DFT results

DFT (PBE) run on B20 MnSi (space group P213) finished: D(E) averaged from about 0.2 eV below to about 0.2 eV above EF = 0.607 states/eV per atom, spin polarization near the Fermi level = -54.40 %, largest local magnetic moment (spin contribution) = 1.046 μ_B; vs experiment: ordered moment 0.4 μB (cubic B20, for Mn, helimagnetic ordered state)
MACE-MPA-0 (machine-learned potential) run on AlCuI4, 2D form, ε_biax = +0.5% in plane (remark: without LO-TO splitting) finished: highest-frequency Γ mode without LO–TO splitting = 280 cm-1
MACE-MPA-0 (machine-learned potential) run on Al2CaO6Ti (space group P4/mmm) (remark: without LO-TO splitting) finished: highest-frequency Γ mode without LO–TO splitting = 871 cm-1
DFT (PBEsol) run on CuPt (space group Pm-3m) finished: D(E) averaged from about 0.2 eV below to about 0.2 eV above EF = 1.075 states/eV per atom, average electron speed at the Fermi level = 3.038 10⁵ m/s
vdW-DF-C09 run on CuNi (space group P-6m2) (remark: doubtful: the k-mesh, or the interpolation on it, may be too coarse) finished: D(E) averaged from about 0.2 eV below to about 0.2 eV above EF = 0.848 states/eV per atom, average electron speed at the Fermi level = 3.402 10⁵ m/s
PBE+D3(BJ) run on MoS2Se2W (space group P-6m2), under biaxial strain of -3% in the (0001) plane finished: strain along the (0001) plane normal = 1.122 %
GW (G0W0 from LDA) run on scandium niobate (ScNbO4) (space group P-4m2) finished: calculated min. direct gap = 3.362 eV; vs experiment: ScNbO4 (P2/c): optical gap 4.8 eV (from a fit with excitons, not a Tauc plot, at room temperature, by diffuse reflectance, on a powder)
AM05 run on Bi2Se5Sn2 (space group Cm) finished: average volume per atom = 29.0 Å³/atom